orthorhombic ordered MoAs₀.₅P₀.₅ [Pmn2₁]
functional: r²SCAN
cell parameter a: 3.314 Å
b lattice parameter: 5.889 Å
unit cell dimension c: 6.313 Å
D_calc: 8.028 g/cm3
mean nearest-neighbour distance: 2.476 Å

monoclinic Zn₄SbPN₆ [Cm]
functional: TASK
electron effective mass: 0.26 m₀

TaS2 [R-3m], -0.8% uniaxial strain along [1-100]
functional: r²SCAN+D3(BJ)
mean transverse strain ε_trans: 0.148 %

monoclinic ordered MoTe₀.₂₅S₀.₂₅Se₁.₅ [Cm]
functional: GFN1-xTB (tight binding)
remark: doubtful: it relaxed to a cell whose proportions differ from the given one's by over 8%
electron effective mass: 0.92 m₀

monoclinic GeSn₄C [Cm]
functional: HSE
lowest optical-branch frequency at the BZ center (negative for an imaginary mode): 39.13 cm-1

zinc blende Si₀.₅Ge₀.₅ [F4̄3m]
functional: r²SCAN
remark: without LO-TO splitting
highest Γ-point phonon frequency: 416 cm-1
experimental value: Si0.5Ge0.5 (diamond-type random alloy, Fd-3m): highest zone-centre phonon 490 cm⁻¹ (film, 300 K, Raman scattering)

RbTlI2 [R3m]
functional: DD-r²SCANH
calculated bandgap: 4.72 eV

Mg2Cd3S3Te2 [R3m], +1.6% uniaxial strain along [11-20], other dimensions held
functional: HSE
mean nearest-neighbour distance: 2.581 Å
shortest S–neighbor distance in the first coordination shell: 2.454 Å
maximum first-shell S–neighbour separation r_max: 2.618 Å

cubic C [Fd3̄m], ε_biax = +3% in the (110) plane, all other strains zero
functional: r²SCAN
remark: without LO-TO splitting
highest Γ-point phonon frequency: 1293 cm-1
experimental value: unstrained C (diamond, Fd-3m): highest zone-centre phonon 1332 cm⁻¹ (single crystal, T2g, Raman)

monoclinic NiP₂O₆ [C2/m]
functional: GGA-PBEsol
lowest optical-branch frequency at the BZ center (negative for an imaginary mode): 113.0 cm-1

rhombohedral LiMn₂IO₆ [R3]
functional: r²SCAN+rVV10
remark: doubtful
electron effective mass: 2.84 m₀

monoclinic AlInGaBSbAs₃ [Pm]
functional: GGA-PBEsol
volume: 22.8 Å³/atom